| compound | symmetry | system | functional | remark | result | measured |
|---|---|---|---|---|---|---|
| LaTi2Mn3 | P4/mmm, #123 | - | r²SCAN | doubtful | average DOS within approximately ±0.2 eV of the Fermi level 0.919 states/eV per atom; spin polarisation near the Fermi level -39.35 %; polycrystalline shear modulus in the Voigt-Reuss-Hill approximation 34.56 GPa; Young's modulus E in the Hill approximation 85.65 GPa; elastic stiffness coefficient c11 77.94 GPa; elastic stiffness coefficient c12 31.53 GPa | - |
| Rb2AgRhH6 | P-3m1, #164 | - | r²SCAN | - | heat of formation -0.30 eV/atom | - |
| K2MoOBr5 | I4mm | - | HSE | - | total magnetic moment per atom 0.11 μ_B/atom | - |
| Mg2Hg4Se5S | Cm, #8 | biaxial ε∥ = +1.5%, (100) plane | SevenNet-l3i5 (machine-learned potential) | - | mean atomic volume 29.3 Å³/atom | - |
| Pd10CoNi | I4/mmm, #139 | - | GGA-PBEsol | - | bulk modulus K 205 GPa | - |
| MgCdZnTe3 | R3m, #160 | - | PET-OMAD-S (machine-learned potential) | - | mean atomic volume 31.8 Å³/atom | - |
| magnesium telluride | R-3m, #166 | [11-20] axis strained uniaxially by -2% | vdW-DF3-opt2 | - | calculated VBM–CBM gap 2.04 eV | unstrained MgTe (F-43m): band gap 3.6 eV |
| Li5Cl4F | R-3m, #166 | - | PET-MAD-S 1.6 (machine-learned potential) | - | mean atomic volume 15.0 Å³/atom | - |
| MgZrIrCo | F-43m, #216 | - | PET-OMat-S (machine-learned potential) | without LO-TO splitting | highest phonon wavenumber at q = 0 (without LO–TO splitting) 302 cm⁻¹ | - |
| SrNiSi | P4/nmm, #129 | +1% (001) biaxial strain, out-of-plane dimension fixed | CHGNet 0.3.0 (machine-learned potential) | doubtful: it relaxed to a cell whose proportions differ from the given one's by over 8% | frequency of the lowest Γ-point optical mode (negative values denote imaginary frequencies) -108.3 cm⁻¹ | - |
| ordered Sc2Se2.5S0.5 | Pm, #6 | - | r²SCAN | - | mean atomic volume 24.3 Å³/atom | - |
| Sr2ScPO6 | Fm-3m, #225 | - | r²SCAN | - | ρ 5.202 g/cm³; mean NN distance 1.959 Å; a-axis lattice constant 7.625 Å; mean P-site bond distance (CN = 6) 1.730 Å | - |
| Ba2BeN2 | I4/mmm, #139 | - | DSH+SOC | - | calculated VBM–CBM gap 2.13 eV | - |
| Ti3Ir2NiAl3 | P-62m, #189 | - | HSE | - | average DOS within approximately ±0.2 eV of the Fermi level 0.098 states/eV per atom | - |
| LiBiTe2 | R-3m, #166 | - | B1WC | - | calculated VBM–CBM gap 1.73 eV | - |
| fergusonite LuNbO4 | C2/c | +1% biaxial strain in the (001) plane | PBEsol0+SOC | - | frequency of the lowest Γ-point optical mode (negative values denote imaginary frequencies) 112.8 cm⁻¹ | - |
| Cs2Hg3Pb2S8 | P-1, #2 | - | r2SCAN+rVV10 | doubtful: it includes the strain energy of another functional's geometry | heat of formation -0.55 eV/atom | - |
| ordered Ga0.5Al0.5P0.25Sb0.75 | Fmm2, #42 | - | GGA-PBEsol | - | mean atomic volume 26.4 Å³/atom | - |
| LuScZnIn | I4/mmm, #139 | biaxial ε∥ = +3%, (110) plane | r²SCAN | - | out-of-plane strain normal to (110) -3.239 % | - |
| TaRhCu2 | I4/mmm, #139 | - | GGA-PBEsol | - | heat of formation -0.16 eV/atom | - |
| Sc2InN3 | P-3m1, #164 | [0001] axis strained uniaxially by +1% | PET-OMat-S (machine-learned potential) | - | strain energy Es 1.150 meV atom⁻¹; axial stress under uniaxial loading (tensile positive) 3.122 GPa | - |
| GaGeO3 | P-31m | - | r²SCAN | - | heat of formation -1.80 eV/atom | - |
| L21 MnRh2Al | - | - | GGA-PBEsol | - | heat of formation -0.64 eV/atom | - |
| Nb2Fe3Sn2 | R3m, #160 | with the lattice vectors of Nb2Ru3Sn2 | r²SCAN | - | mean NN distance 2.681 Å; mean distance between the Fe site and its first-shell neighbors 2.843 Å | - |